Computed values

chromium silicon telluride (R-3, #148) was studied in rev-vdW-DF2, where its largest local spin magnetic moment μ_spin equals 3.023 μB. In experiments on it, the ordered moment is 2.8 μB (rhombohedral van der Waals layered, single crystal, for Cr, 2 K, isothermal magnetization).

dhcp aluminum was studied in PBEsol, where its electronic DOS in a window of about ±0.2 eV centered on the Fermi energy equals 0.407 states/eV per atom and its average electron speed at the Fermi level equals 12.66 10⁵ m/s.

chalcopyrite copper gallium diselenide was studied in HSEsol, where its calculated energy band gap equals 1.03 eV. As measured, it has a band gap of 1.65 eV (chalcopyrite, 298 K).

Within HSE06, a neutral H interstitial defect in spinel magnesium indium oxide (28-atom supercell) (remark: doubtful) is found to have a total spin magnetic moment of the cell of 0.500 μB and a largest local spin magnetic moment μ_spin of 0.063 μB.

The (100) facet of Li3AlGa2O6 (lithium aluminum gallium oxide) (C2/m, #12) (4.2-Å-thick slab) was studied in PBEsol, where its average nearest-neighbor distance equals 1.898 Å, its geometric slab thickness excluding atomic radii equals 2.907 Å and its shortest interatomic distance equals 1.805 Å.

ordered In0.25Ga0.75Sb (P-43m, #215) was studied in r2SCAN, where its highest zone-center phonon frequency of the computed cell equals 215.7 cm-1 and its alloy formation enthalpy from the F-43m parent compounds InSb and GaSb equals 15.91 meV per atom.

ordered Ga0.5Al1.5O3 (R3, #146) was studied in PBEsol, where its static k value equals 11.3.

The (010) facet of Sc3In2GaN6 (scandium indium gallium nitride) (C2/m, #12) (9.6-Å-thick slab) was studied in PBEsol, where its surface energy σ equals 2.03 J m-2.

A neutral Mo vacancy (next to 6 Mo and 2 Ta) in TaMo (R-3m) (32-atom cell) was studied in optB86b-vdW, where its electronic DOS in a window of about ±0.4 eV centered on the Fermi energy equals 0.859 states/eV per atom.

A vanadium substitutional on Ta in a sheet of TaWS4 (tantalum tungsten sulfide) (site fraction 1/6) was studied in r2SCAN, where its electronic DOS in a window of about ±0.4 eV centered on the Fermi energy equals 0.370 states/eV per atom.

The (100) surface of C54 TiSi2 (Fddd) (7.2 Å film) was studied in PBE, where its electronic DOS in a window of about ±0.2 eV centered on the Fermi energy equals 0.644 states/eV per atom.

Within PBEsol, the (010) facet of Bi3Sb (bismuth antimonide) (Cm, #8) (9.1-Å-thick slab) (remark: doubtful: it includes the strain energy of another functional's geometry) is found to have a surface energy σ of 0.40 J m-2.

The (110) surface of Li2SiO3 (Cmc21) (4.6 Å film) was studied in HSE06@PBE, where its calculated energy band gap equals 5.80 eV.

Within PBE, an In substitutional on Sn (next to 6 Te) in Sn3STe2 (P-3m1, #164) (site fraction 1/12) is found to have a calculated E_gap (HOMO-LUMO) of 0.000 eV.

Zn2InYSi2N6 (P1, #1) was studied in PBE (remark: doubtful: it includes the strain energy of another functional's geometry), where its alloy formation enthalpy from the Cc parent compounds YZnSiN3 and InZnSiN3 equals 2.633 meV per atom.

Within PBE0@PBE, the (11-20) facet of N-phase sodium niobate (5.4-Å-thick slab) is found to have a calculated lowest direct band-gap energy E_dir of 6.001 eV. Experiment gives bulk NaNbO3 (Pbcm) a smallest direct gap of 4.45 eV (295 K, spectroscopic ellipsometry).

A neutral O vacancy (site 1 of 3) in Al2O3 (R3m) (35-atom cell, O-rich) was studied in r²SCAN+D3(BJ) (remark: doubtful: it includes the strain energy of another functional's geometry), where its formation energy E_f equals 6.39 eV.

The (101) facet of Zr-Fe compound Zr2Fe (I4/mcm, #140) (10.4-Å-thick slab) was studied in WC, where its electronic DOS in a window of about ±0.2 eV centered on the Fermi energy equals 1.243 states/eV per atom.

ZrWTe8 (zirconium tungsten telluride) (P422, #89) was studied in PBEsol, where its unit-cell parameter a equals 6.481 Å, its c-axis lattice parameter equals 6.874 Å, its crystallographic density Dx equals 7.454 g/cm^3, its average nearest-neighbor distance equals 2.840 Å and its shortest interatomic distance equals 2.829 Å.

Within PBE, the (100) facet of B19 IrMo (Pmma, #51) (11.1-Å-thick slab) is found to have a workfunction of 4.79 eV.

Within PBE, FeB-type MnB (Pnma) is found to have an electronic DOS in a window of about ±0.2 eV centered on the Fermi energy of 0.516 states/eV per atom, a spin polarization near the Fermi level of 28.92 % and a largest local spin magnetic moment μ_spin of 1.895 μB.

A neutral As-site vacancy (site 3 of 5) in ordered In0.8Al0.2As (Cm, #8) (30-atom cell, chemical potentials of the pure elements) was studied in PET-OMat-S (machine-learned potential), where its formation energy E_f equals 2.12 eV.

The (010) facet of orthorhombic platinum silicide (Pnma, #62) (3.6-Å-thick slab) was studied in PET-OMat-S (machine-learned potential), where its surface energy σ equals 1.07 J m-2.

Within PBE, ordered Mo0.5W0.5N (P3m1, #156) is found to have an electronic DOS in a window of about ±0.4 eV centered on the Fermi energy of 0.392 states/eV per atom.

The (110) surface of chalcopyrite AgInS2 (I-42d) (6.3 Å film) was studied in r2SCAN (remark: doubtful: it includes the strain energy of another functional's geometry), where its surface energy σ equals 0.45 J m-2.

ordered WTe1.5S0.5 (Cm, #8) was studied in r²SCAN+rVV10 (remark: doubtful: two programs disagree under rev-vdW-DF2), where its hole effective mass (harmonic mean over directions) equals 1.295 m_e.

Within PBE, the (110) surface of zinc-blende ZnS (F-43m) (9.6 Å film) is found to have a CBM depth below vacuum of 3.72 eV. Experimentally, the (110) surface of ZnS (F-43m) has an electron affinity of 3.8 eV ((110) face, photoemission ionisation energy minus band gap).

A Zr substitutional on Ta in M'-yttrium tantalate (site fraction 1/4) was studied in PBEsol, where its unit-cell parameter a equals 5.139 Å, its b lattice parameter equals 5.395 Å, its c-axis lattice parameter equals 5.285 Å, its mean dopant–neighbour distance over the 6 closest atoms equals 2.118 Å and its change in cell volume per atom equals 0.343 %.

Within MACE-MPA-0 (machine-learned potential), MgZnAl4O8 (magnesium zinc aluminum oxide) (F-43m, #216) is found to have a compression modulus of 192 GPa.

Within r2SCAN, Ge on a lattice site in hcp silver (P6_3/mmc, #194) (site fraction 1/36) is found to have an electronic DOS in a window of about ±0.4 eV centered on the Fermi energy of 0.266 states/eV per atom.

Within LDA, MgZnSnO4 (magnesium zinc tin oxide) (Imma, #74) is found to have an E_form of -2.18 eV per atom.

A neutral W-site vacancy (site 3 of 3) in ordered W0.75Mo0.25Se2 (Pmm2, #25) (24-atom supercell) was studied in PBE+D3(BJ), where its mean outward displacement of first-shell atoms from the defect site equals -0.068 Å and its maximum host-atom displacement equals 0.083 Å.